HSE06 predicts that the (010) face of CoHf₂Si₂ (C2/m, monoclinic) (7.7 Å slab) has a computed band-gap energy of 0.00 eV. HSE06 gives Al incorporated on the Sn sublattice (AlSn) (site 2 of 2) in Si₃Sn (P3m1, trigonal) (site fraction 1/8) an energy of substitution of -0.02 eV. r2SCAN predicts that Se incorporated on the Mg sublattice (SeMg) in magnesium silicide (Mg₂Si) (Fm3̄m, cubic) (site fraction 1/16) has a computed energy of the lowest unoccupied state relative to the highest occupied state of 0.080 eV. r²SCAN+rVV10 gives the (001) surface of Y2RhAl4Ge2 (I4/mmm) (9.8 Å film) (remark: doubtful) a WF of 2.63 eV. MS0 predicts that the (100) face of AsCuGa₂Te₂ (I4̄m2, tetragonal) (8.3 Å slab) has an ionization potential of 4.07 eV. MS-PBEl predicts that the (100) face of PtTi₂ (I4/mmm, tetragonal) (9.4 Å slab) (remark: doubtful: it includes the strain energy of another functional's geometry) has an E_surf of 2.36 J/m^2. r2SCAN gives Ag₃CuLa₄ (P4/mmm, tetragonal) an electronic density of states near the Fermi level (within about 0.2 eV) of 0.917 states/eV per atom. r2SCAN predicts that a neutral In self-interstitial (Inᵢ) in BaInZn (C2/m, monoclinic) (24 atoms per supercell, pure elements as reference) has a formation energy E_f of -0.12 eV. r²SCAN+rVV10 gives the (110) face of Mn₂Ta₃W (P4/mmm, tetragonal) (8.7 Å slab) a WF of 4.86 eV. mBEEF gives Mo incorporated on the Cr sublattice (MoCr) in CrNbPt₆ (P4/mmm, tetragonal) (site fraction 1/4) (remark: doubtful: it includes the strain energy of another functional's geometry) an energy of substitution of 1.03 eV. r²SCAN+rVV10 gives As incorporated on the S sublattice (AsS) (next to 4 Zn) in Mg₃S₂Se₅Zn₄ (R3m, rhombohedral) (site fraction 1/6) (remark: doubtful: it includes the strain energy of another functional's geometry) an energy of substitution of 2.56 eV. vdW-DF3-opt1 gives Ba₂Zn (I4/mmm, tetragonal) an electronic density of states near the Fermi level (within about 0.2 eV) of 1.052 states/eV per atom and an average v_F of 3.996 10⁵ m/s. PBEsol gives Ca3Mg2In3 (Immm) a Debye temperature from elastic constants of 278.5 K. HSE06 gives the (010) face of BrHORb₂ (P2₁/m, monoclinic) (8.8 Å slab) a computed band-gap energy of 4.59 eV. DD-r²SCANH predicts that P incorporated on the S sublattice (PS) (site 2 of 5) in Cd₄MgS₅ (Cm, monoclinic) (site fraction 1/15) has a computed energy of the lowest unoccupied state relative to the highest occupied state of 1.708 eV and a maximum site-projected spin moment of 0.316 μ_B. r2SCAN gives the (110) face of In₂Pt₅ (Cccm, orthorhombic) (11.9 Å slab) an electronic density of states near the Fermi level (within about 0.2 eV) of 0.506 states/eV per atom. rVV10 gives PuBr3-type neodymium bromide a maximum site-projected spin moment of 3.047 μ_B. HSEsol predicts that the (111) face of Ni₃Rh (Pm3̄m, cubic) (4.1 Å slab) (remark: doubtful: it includes the strain energy of another functional's geometry) has an E_surf of 1.86 J/m^2. r²SCAN+SOC gives Ta6CN2 (P-3m1) an electronic density of states near the Fermi level (within about 0.4 eV) of 0.382 states/eV per atom. vdW-DF2 predicts that Sc incorporated on the In sublattice (ScIn) in beta-indium monoselenide (P6₃/mmc, hexagonal) (site fraction 1/16) has a computed maximum gap around the Fermi energy of 0.421 eV and a computed energy of the lowest unoccupied state relative to the highest occupied state of 0.421 eV. When InSe (P63/mmc) is measured, the band gap is 1.34 eV (as the energy of the lowest free exciton, at 17 K, by optical absorption, on a single crystal). PBEsol predicts that a film with its surfaces parallel to the (112̄0) planes of GeLaRh (thickness ≈ 8 Å, indices referred to the ordered cell, Sn substituted for the outermost Ge) has a WF of 4.03 eV. LDA predicts that CrMo₈W₂ (C2/m, monoclinic) has an electronic density of states near the Fermi level (within about 0.4 eV) of 0.679 states/eV per atom. r²SCAN0 predicts that I incorporated on the At sublattice (IAt) (4-fold site) in At₃CaCs (Cmcm, orthorhombic) (doped with 5.56% iodine) has a computed maximum gap around the Fermi energy of 4.740 eV and a computed energy of the lowest unoccupied state relative to the highest occupied state of 4.740 eV. r²SCAN+D3(BJ)-ATM+SOC gives Si incorporated on the C sublattice (SiC) (next to 6 Ti) in C₂N₂NbTi₃ (R3m, rhombohedral) (site fraction 1/8) an electronic density of states near the Fermi level (within about 0.4 eV) of 0.366 states/eV per atom. LDA predicts that As incorporated on the Ge sublattice (AsGe) in CuGeTi (Pnma, orthorhombic) (doped with 25% arsenic) has an electronic density of states near the Fermi level (within about 0.4 eV) of 0.658 states/eV per atom. r2SCAN gives the (010) face of GeInLa₂ (Amm2, orthorhombic) (4.6 Å slab) an average distance from each atom to its closest neighbor of 2.919 Å, a film thickness measured between the outermost atomic centers of 2.904 Å and a shortest interatomic contact of 2.797 Å. r2SCAN predicts that the (110) face of RuTiV₂ (F4̄3m, cubic) (4.2 Å slab) has an electronic density of states near the Fermi level (within about 0.2 eV) of 1.226 states/eV per atom. HSE06 gives a sheet of RhSbS3 an electron affinity of 4.47 eV. MS-B86bl predicts that Al substituting for Pt in RhPtSi (F-43m) (1 in 8) has an electronic density of states near the Fermi level (within about 0.4 eV) of 0.246 states/eV per atom. r2SCAN gives Al₅CuTi₆ (Cmmm, orthorhombic) a lattice parameter along the a axis of 3.930 Å, a cell length b of 11.69 Å and a c-axis lattice parameter of 8.192 Å. PET-OMAD-S (machine-learned potential) predicts that Pb substituting for Tl in PdAgTl2Cl6 (Fm-3m) (1 in 8) has an energy of substitution of -0.03 eV. PBEsol gives the (100) face of CCrGeMn₂ (I4/mcm, tetragonal) (7.8 Å slab) an electronic density of states near the Fermi level (within about 0.2 eV) of 0.842 states/eV per atom, a near-E_F spin polarization of 10.06 % and a maximum site-projected spin moment of 2.440 μ_B.